- PbZnSe2 (P3m1): rev-vdW-DF2 ρ 6.052 g/cm^3, mean NN distance 2.575 angstrom, length of lattice vector a 4.072 angstrom, length of lattice vector c 8.225 angstrom, mean first-shell distance ⟨R⟩ for the Se site 2.630 angstrom
- Ti2Si3C3Sn2 (R3m, no. 160): rev-vdW-DF2 ρ 4.899 g/cm^3, mean NN distance 2.149 angstrom, length of lattice vector a 3.146 angstrom, length of lattice vector c 53.80 angstrom, mean first-shell distance ⟨R⟩ for the Ti site 2.969 angstrom
- MnGa2S4 (manganese thiogallate) (I-4, no. 82): DFT-PBE ρ 3.401 g/cm^3, mean NN distance 2.338 angstrom, length of lattice vector a 5.484 angstrom, length of lattice vector c 10.48 angstrom, average Mn-site bond length (4 nearest neighbors) 2.411 angstrom; vs experimental value: a = 5.46 Å (single crystal, X-ray diffraction); MnGa2S4 (α, C2/c): density 3.6 g/cm³ (X-ray density)
- BaSrHfNbO6 (Pmmm, no. 47): DFT-PBE ρ 6.956 g/cm^3, mean NN distance 2.224 angstrom, length of lattice vector a 4.132 angstrom, lattice parameter b 5.843 angstrom, length of lattice vector c 5.857 angstrom, average Nb-site bond length (6 nearest neighbors) 2.051 angstrom